PBEsol gives NaLiTa2O6 (R3) a relative permittivity ε_r (electronic contribution, averaged over directions) of 5.115, a static refractive index n(0) averaged over directions of 2.262 and a linear birefringence (e-ray index minus o-ray index) of 0.011.

PBE gives the (11-20) face of Co2NiSi6 (P-3m1) (5.7 Å thick) an average nearest-neighbor distance of 2.309 Å, a film thickness (nucleus to nucleus) of 3.890 Å and a minimum nearest-neighbour distance of 2.290 Å.

PBE predicts that the (001) face of ordered Si0.5Ge0.5 (Pmma) (H-passivated thin film, t = 16.8 Å) has a VBM depth below vacuum of 4.6 eV.

PBE gives the (11-20) face of Ag2GaAlO4 (P-3m1) (6.0 Å thick) a VBM depth below vacuum of 5.7 eV.

LDA predicts that MgCdGe2As4 (I-4) has a V/N of 24 A^3/atom.

r2SCAN gives the (001) face of rock salt calcium monoselenide (14.7 Å thick) a conduction band minimum below the vacuum level of 2.4 eV. In the lab, CaSe (Fm-3m) shows an electron affinity of 2.32 eV (temperature dependence of conductivity and thermionic emission).

PBEsol gives a sheet of GeCrTe3 (R-3) (1 layer) a calculated bandgap of 0.2 eV. In the lab, bulk GeCrTe3 (R-3) shows a band gap of 0.6 eV (indirect, approximate).

SevenNet-l3i5 (machine-learned potential) predicts that the V_Si^{0} defect in FeB-type lanthanum monosilicide (Pnma) (Si-rich limit, 32-atom supercell) has a defect formation enthalpy ΔH_f of 1.9 eV.

PBEsol predicts that ordered Zr0.5Ti0.5Si2 (P21/m) (remark: doubtful: it includes the strain energy of another functional's geometry) has a formation energy per atom of -0.7 eV per atom.

HSE06 predicts that ordered ZnS0.5Se0.5 (P-4m2) has a calculated largest gap near E_F of 2.860 eV and a calculated HOMO-LUMO energy gap ΔE_HL of 2.860 eV.

PBE predicts that the V_Nb^{0} defect (site 1 of 3) in ordered Ta0.25Nb0.75P (P1) (24-atom simulation cell, with respect to the elemental phases) (remark: doubtful: it includes the strain energy of another functional's geometry) has a defect formation enthalpy ΔH_f of 4.5 eV.

AM05 predicts that the (110) surface of LuScP2 (P4/mmm) (10.9 Å film) (remark: doubtful: it includes the strain energy of another functional's geometry) has an E_surf of 0.9 J/m².

PBEsol gives ordered Si0.875Ge0.125 (P-43m) a theoretical density of 2.734 g/cm^3, an average nearest-neighbor distance of 2.364 Å, a lattice parameter along the a axis of 5.468 Å, a mean separation ⟨d⟩ between germanium and its 4 closest neighbors of 2.395 Å and a mean separation ⟨d⟩ between silicon and its 4 closest neighbors of 2.364 Å.

PBE gives SiGe5 (I-4m2) a calculated largest gap near E_F of 0.374 eV and a calculated HOMO-LUMO energy gap ΔE_HL of 0.374 eV.

HSE06@PBE gives a (110) thin film of indium monoarsenide (InAs) (thickness of about 9 Å, with substitution of the outermost As by P) a calculated bandgap of 1.5 eV.

AM05 predicts that the (11-20) face of SrMgSeTe (R3m) (8.7 Å thick) has a calculated direct band gap of 1.934 eV.